Computed values

- Ca$_{3}$Cu$_{2}$P$_{4}$Zn$_{2}$ (P$\bar{3}$m1, No. 164), -3% uniaxial strain parallel to [0001]: r²SCAN+rVV10 computed minimum direct band gap 0.480 eV
- NbMo3S4Se2Te2 (P3m1): r²SCAN+D3(BJ) C33 56.41 GPa, C44 15.55 GPa, ν$_{H}$ 0.252
- MgZn4O5 (I-4m2): PBEsol computed minimum direct band gap 1.010 eV [experimental value: Zn0.8Mg0.2O (alloy, Fm-3m): smallest direct gap = 4.73 eV (film, abstract says band gap)]
- PbSiS4 (I-4): PBEsol C13 17.69 GPa, C33 30.65 GPa, C44 17.04 GPa, ν$_{H}$ 0.248, isotropic aggregate V$_{P}$ 2.678 km s⁻¹, v$_{t}$ (polycrystal) 1.551 km s⁻¹